{"compound": "Ti₃AuAl₂", "space_group": "P4/mmm", "method": "EAM (force field)", "average volume per atom [Å^3/atom]": 18}
{"compound": "Sc₅In", "space_group": "P6̄2m", "method": "DFT (PBEsol)", "average volume per atom [Å^3/atom]": 23}
{"compound": "Ca₂N₂S", "space_group": "C2/c", "method": "DFT-LDA", "average volume per atom [Å^3/atom]": 16}
{"compound": "BaAl₂O₄", "space_group": "C2", "system": "uniaxial strain ε = -1.2% along [001]", "experiment": "unstrained BaAl2O4 (P6322): volume 14.82 Å³/atom (diffraction)", "method": "DFT (PBEsol)", "average volume per atom [Å^3/atom]": 15}
{"compound": "ordered Hf₀.₅Zr₀.₅B", "space_group": "Amm2", "method": "HSE06 hybrid DFT", "average volume per atom [Å^3/atom]": 13}
{"compound": "Nb₃Ru", "space_group": "Fm3̄m", "method": "DFT-LDA", "average volume per atom [Å^3/atom]": 16}
{"compound": "Zr2PdAl3", "space_group": "R-3m", "system": "+1.5% uniaxial strain along [1-100]", "method": "HSE06 hybrid DFT", "average volume per atom [Å^3/atom]": 17}
{"compound": "Ag₄Si", "space_group": "Im3̄m", "method": "PET-MAD-S 1.6 (machine-learned potential)", "average volume per atom [Å^3/atom]": 20}
{"compound": "Pb₃GeO₄", "space_group": "I4mm", "method": "DFT (PBEsol)", "remark": "doubtful: it relaxed to a cell whose proportions differ from the given one's by over 8%", "average volume per atom [Å^3/atom]": 18}
{"compound": "CsKS", "space_group": "F4̄3m", "method": "r2SCAN meta-GGA", "average volume per atom [Å^3/atom]": 40}
{"compound": "CsPbBr3", "space_group": "R-3c", "system": "+1.5% biaxial strain in the (0001) plane", "experiment": "unstrained CsPbBr3 (Pnma): volume 39.83 Å³/atom (diffraction)", "method": "r2SCAN meta-GGA", "average volume per atom [Å^3/atom]": 41}
{"compound": "NaCl-type CrC", "method": "PET-OMat-S (machine-learned potential)", "average volume per atom [Å^3/atom]": 8}
{"compound": "SrAg5", "space_group": "F-43m", "experiment": "SrAg5 (P6/mmm): volume 21.47 Å³/atom (diffraction)", "method": "r2SCAN meta-GGA", "average volume per atom [Å^3/atom]": 21}
{"compound": "galena (PbS)", "experiment": "volume 25.86 Å³/atom (120 K, diffraction)", "method": "r2SCAN meta-GGA", "average volume per atom [Å^3/atom]": 27}
{"compound": "ScRhNiZn", "space_group": "F-43m", "method": "HSEsol", "average volume per atom [Å^3/atom]": 14}
{"compound": "AcF2I", "space_group": "P-3m1", "system": "-1.6% uniaxial strain along [1-100]", "method": "r2SCAN+rVV10", "average volume per atom [Å^3/atom]": 24}